formula  space group  case  theory  remark  atomic volume [A^3/atom]  lab value
BaNi2Sn2O7  I4/mmm  -  rigid-ion Morse (force field)  not the ground state  12  -
Sn3Pb3Si2  P3m1  -  optB88-vdW  -  34  -
ordered In0.75Ga0.25Sb  I-42m  -  GGA-PBEsol  -  33  -
Cu2HgSiSTe2Se  Cm  -  HSE  -  25  -
Rb2ThCl4IBr  Cm  -  MS0  -  37  -
As2O3  P31c  external pressure of 7.5 GPa  GGA-PBEsol  -  12  As2O3 (P21/c) at ambient pressure: volume 15.30 Å³/atom (diffraction)
FeRh3Al2  P4/mmm  [100] axis strained uniaxially by -3%  GGA-PBEsol  -  13  -
Ag2ZnSiO4  Pc  +0.5% uniaxial strain along [001]  SG4  -  13  unstrained Ag2ZnSiO4 (Pc): volume 12.98 Å³/atom (diffraction)
LaPd2Ga  R-3m  -  HSE  -  21  -
delafossite PdCoO2  R-3m  -  vdW-DF2  -  11  -
SrCa5O6  C2/m  -  HSE12+SOC  -  14  -
CS2  R-3c  external pressure of 8 GPa  rVV10  -  18  -
Ta3Mo  P4/nmm  -  HSE  -  17  -
Na3AsS4  I-43m  -  r²SCAN  -  22  -
LaSbO4  Cmmm  -  r²SCAN  -  15  -
Sc2TeSeH2  P-6m2  -  GGA-PBEsol  -  15  -
PbSnSe2  P4/mmm  +1.6% (001) biaxial strain  LDA  -  27  -
MgAu2Al  Fm-3m  -  HSE  -  17  -
ZrNbB4  Pmmm  superlattice period 1 + 1  TM  -  10  -
Cd4SeSPo2  I-4  -  r²SCAN  -  32  -
RuAl7  P4/mmm  -  PET-OMAD-S (machine-learned potential)  -  15  -
Nb2Co  I4/mcm  -  PET-OMAD-S (machine-learned potential)  -  15  -
PdSb2  Pnnm  -  PET-MAD-S 1.6 (machine-learned potential)  -  24  PdSb2 (Pa-3): volume 22.45 Å³/atom (diffraction)
W2Ru3Al3  P-6m2  -  HSE  -  14  -